At the HSE06+D3 level, La4HF3Cl8 (space group Imm2) shows a calculated direct band gap of 5.580 eV. According to v2-sregTM, MnFe3Pd3Ni (space group Pmm2) has a magnetic moment per atom of 1.75 μB per atom. According to revTPSS, YNiGe2 (space group Cmcm, orthorhombic) has a calculated band gap of 0.00 eV. According to GGA-PBEsol, LaYSbAs (space group R3m, rhombohedral) has an atomic volume of 28.4 Å^3/atom. At the HSE06 level, Au2Ag6As (space group Immm, orthorhombic) shows a density of states within about 0.2 eV of the Fermi energy of 0.250 states/eV per atom. According to HSE06+D3, C2H4O2SSe (space group Pc, monoclinic) (-2% uniaxial strain along [010]) has a calculated direct band gap of 4.675 eV. At the r²SCAN level, Sn2Pb11Si (space group R3m, rhombohedral) shows an atomic volume of 39.2 Å^3/atom. At the LDA level, Fe5Co2 (space group C2/m, monoclinic) (remark: doubtful: it includes the strain energy of another functional's geometry) shows a heat of formation of 0.04 eV/atom. According to r²SCAN, MgTi4Ag2Zn (space group R-3m) has a magnetic moment per atom of 0.35 μB per atom. According to N12, Lu2ScAlO6 (space group C2/m) (+3% uniaxial strain along [010]) has a hole effective mass (harmonic mean over directions) of 1.357 m_0. According to LDA, Co3PtCu3 (space group Imm2) has a density of states within about 0.2 eV of the Fermi energy of 1.018 states/eV per atom, a spin polarization near the Fermi level of -66.40 % and a largest on-site spin moment of 1.528 μ_B. At the r²SCAN level, IrSbTe (space group P21/c, monoclinic) shows a calculated density of 10.52 g/cm³, a mean NN distance of 2.638 Å, a unit-cell edge length a of 6.698 Å, a b-axis lattice constant of 6.439 Å, a c of 6.687 Å and a β (conventional cell) of 104.8 °. As measured, IrSbTe (pyrite type, P213) has a density of 11.2 g/cm³ (298 K, ordered, X-ray density). At the PBEsol+DMFT level, Ca2Fe2N3 (space group C2/m, monoclinic) (-2.4% uniaxial strain along [010], other dimensions held) shows a highest long-lived on-site d-electron moment in the paramagnetic (PM) phase of 0.924 μ_B, a maximum equal-time d-shell moment of 2.130 μ_B and an effective mass enhancement of 1.998. At the PET-OMat-S (machine-learned potential) level, Sn2BiAsSe2S3 (space group Cm) shows an atomic volume of 27.5 Å^3/atom. According to LDA, MoS3 (space group P63, hexagonal) has an electron band mass of 0.69 m_0. At the GGA-PBEsol level, ScGaGe (space group Cmcm, orthorhombic) (remark: without LO-TO splitting) shows a highest-frequency Γ mode without LO–TO splitting of 251 cm⁻¹. At the GGA-PBEsol level, AgIn3N2Se2 (space group P-4m2, tetragonal) shows an atomic volume of 20.6 Å^3/atom. At the optPBE-vdW level, Mo2PdNiSi2 (space group F-43m, cubic) shows a density of states within about 0.4 eV of the Fermi energy of 1.015 states/eV per atom, a spin polarization near the Fermi level of 11.71 % and a largest on-site spin moment of 1.190 μ_B. According to SCAN, Sc2MnIr3 (space group P-3m1, trigonal) (remark: doubtful: it includes the strain energy of another functional's geometry) has a heat of formation of -0.88 eV/atom. According to r²SCAN, BiNbO4 (space group Cmc21) (-1.5% biaxial strain in the (001) plane) has an atomic volume of 13.6 Å^3/atom. In the lab, unstrained BiNbO4 (P-1) shows a volume of 13.55 Å³/atom (diffraction). At the GGA-PBEsol level, BiInF6 (space group R-3, rhombohedral) (remark: doubtful: it relaxed to a cell whose proportions differ from the given one's by over 8%) shows a heat of formation of -2.43 eV/atom. According to GGA-PBEsol, Y2Co5P2 (space group P4/mmm, tetragonal) has a density of states within about 0.2 eV of the Fermi energy of 0.645 states/eV per atom, a spin polarization near the Fermi level of -29.46 %, a largest on-site spin moment of 0.439 μ_B, a MAE per atom (> 0 for easy axis) of -0.023 meV per atom, a magnetocrystalline anisotropy constant K (K > 0 for an easy axis) of -0.278 MJ/m³ and a local orbital moment on the most magnetic species of 0.008 μ_B. According to PBEsol+DMFT, Fe5Pt3 (space group I4/mmm) has a highest long-lived on-site d-electron moment in the paramagnetic (PM) phase of 2.518 μ_B and a maximum equal-time d-shell moment of 2.779 μ_B. At the rigid-ion Morse (force field) level, Sr3ZnO4 (space group Pm-3m, cubic) (remark: without LO-TO splitting) shows a highest-frequency Γ mode without LO–TO splitting of 485 cm⁻¹.